ZrTiHf2C2N2 (space group P4/mmm), neutral titanium vacancy (VTi), 32-atom supercell, referenced to the pure elements / PET-MAD-S 1.6 (machine-learned potential) / formation enthalpy 4.32 eV
chromium tetraboride (space group Immm) / SevenNet-0 (machine-learned potential) / V/N 7.4 A^3/atom; vs experiment: volume 7.48 Å³/atom (293 K, diffraction)
CdBe4S3Se2 (space group R3m) / DFT (r2SCAN) / V/N 17.5 A^3/atom
aluminium antimonide, neutral antimony vacancy (VSb), supercell size: 32 atoms, chemical potential limit: Al-rich / DFT (PBEsol) (remark: doubtful) / formation enthalpy 3.26 eV
AgCuAl2(11-20) surface (space group P-6m2), 8.5-Å-thick slab / EAM (force field) / surface energy 1.25 J/m^2
Ge5SiN8 (space group Pm) / r2SCAN+D3(BJ)-ATM / calculated largest eigenvalue gap in the neighborhood of the Fermi level 3.129 eV / calculated HOMO-LUMO energy gap ΔEHL 3.129 eV
zinc-blende aluminium nitride(110) surface, 10.9-Å-thick slab / HSE06@PBE / conduction band minimum below the vacuum level 2.73 eV; vs experiment: AlN (wurtzite, P63mc): electron affinity 1.9 eV (298 K)
wurtzite indium monoarsenide(10-10) surface, 11.2-Å-thick slab / DFT (r2SCAN) / surface energy 0.50 J/m^2; vs experiment: InAs (F-43m): surface energy 0.43 J/m² (single crystal, (110) face, indentation)